{"compound": "CaSc2VO6", "space_group": "P1", "method": "r²SCAN+U", "remark": "without LO-TO splitting", "top optical phonon [cm⁻¹]": 673}
{"compound": "cubic yttrium sesquioxide", "method": "r2SCAN meta-GGA", "remark": "without LO-TO splitting", "top optical phonon [cm⁻¹]": 592, "experiment": "highest zone-centre phonon 592 cm⁻¹ (powder, Raman)"}
{"compound": "FeB-type hafnium monosilicide", "method": "r2SCAN meta-GGA", "remark": "without LO-TO splitting", "top optical phonon [cm⁻¹]": 409}
{"compound": "Mg2Ga2Se5", "space_group": "P-3m1", "method": "r²SCAN+rVV10", "remark": "without LO-TO splitting", "top optical phonon [cm⁻¹]": 338}
{"compound": "YBa2GeS5", "space_group": "No. 36", "method": "r²SCAN+rVV10", "remark": "has imaginary modes; without LO-TO splitting", "top optical phonon [cm⁻¹]": 364}
{"compound": "KS3", "space_group": "No. 14", "method": "r²SCAN+rVV10", "remark": "without LO-TO splitting", "top optical phonon [cm⁻¹]": 509}
{"compound": "Ti2HfMg3N6", "space_group": "No. 12", "method": "r2SCAN meta-GGA", "remark": "has imaginary modes; without LO-TO splitting", "top optical phonon [cm⁻¹]": 707}
{"compound": "SrSc2O4", "space_group": "Pnma", "method": "r2SCAN meta-GGA", "remark": "without LO-TO splitting", "top optical phonon [cm⁻¹]": 645}
{"compound": "CoCdLiF6", "space_group": "No. 15", "method": "r²SCAN+U", "remark": "has imaginary modes; without LO-TO splitting", "top optical phonon [cm⁻¹]": 594}
{"compound": "NbScMg2O6", "space_group": "No. 146", "method": "r2SCAN meta-GGA", "remark": "without LO-TO splitting", "top optical phonon [cm⁻¹]": 772}
{"compound": "Ag4AlF7", "space_group": "C2/m", "method": "r2SCAN meta-GGA", "remark": "has imaginary modes; without LO-TO splitting", "top optical phonon [cm⁻¹]": 647}
{"compound": "SnTiBa2O6", "space_group": "No. 225", "method": "r2SCAN meta-GGA", "remark": "without LO-TO splitting", "top optical phonon [cm⁻¹]": 755}
{"compound": "HfO2 (hafnium(IV) oxide)", "space_group": "No. 60", "method": "r2SCAN meta-GGA", "remark": "without LO-TO splitting", "top optical phonon [cm⁻¹]": 787, "experiment": "HfO2 (P21/c): highest zone-centre phonon 773 cm⁻¹ (Raman scattering)"}
{"compound": "SrNa3B5O10", "space_group": "No. 2", "method": "r2SCAN meta-GGA", "remark": "without LO-TO splitting", "top optical phonon [cm⁻¹]": 1518}
{"compound": "LaYS3 (lanthanum yttrium sulfide)", "space_group": "No. 62", "method": "r2SCAN meta-GGA", "remark": "without LO-TO splitting", "top optical phonon [cm⁻¹]": 321}
{"compound": "vacancy-ordered double perovskite cesium hexabromoplatinate(IV)", "space_group": "No. 225", "method": "r²SCAN+rVV10", "remark": "without LO-TO splitting", "top optical phonon [cm⁻¹]": 228}
{"compound": "BaPdSi3", "space_group": "I4mm", "method": "r2SCAN meta-GGA", "remark": "without LO-TO splitting", "top optical phonon [cm⁻¹]": 336}
{"compound": "RhErSi", "space_group": "No. 62", "method": "r2SCAN meta-GGA", "remark": "without LO-TO splitting", "top optical phonon [cm⁻¹]": 337}
{"compound": "Y2Se2S", "space_group": "No. 63", "method": "r2SCAN meta-GGA", "remark": "without LO-TO splitting", "top optical phonon [cm⁻¹]": 321}
{"compound": "ZnSrF5", "space_group": "No. 15", "method": "r2SCAN meta-GGA", "remark": "has imaginary modes; without LO-TO splitting", "top optical phonon [cm⁻¹]": 584}
{"compound": "V3Na5F14", "space_group": "No. 66", "method": "r²SCAN+U", "remark": "has imaginary modes; without LO-TO splitting", "top optical phonon [cm⁻¹]": 623}
{"compound": "HfCa2S4", "space_group": "No. 65", "method": "r2SCAN meta-GGA", "remark": "without LO-TO splitting", "top optical phonon [cm⁻¹]": 310}
{"compound": "Zn2SnO4", "space_group": "P4122", "method": "r2SCAN meta-GGA", "remark": "without LO-TO splitting", "top optical phonon [cm⁻¹]": 658, "experiment": "Zn2SnO4 (inverse spinel, Fd-3m): highest zone-centre phonon 667 cm⁻¹ (ceramic, 300 K, Raman spectroscopy)"}
{"compound": "Pb2NbO2(SeO3)2Cl", "space_group": "P21", "method": "r2SCAN meta-GGA", "remark": "without LO-TO splitting", "top optical phonon [cm⁻¹]": 909}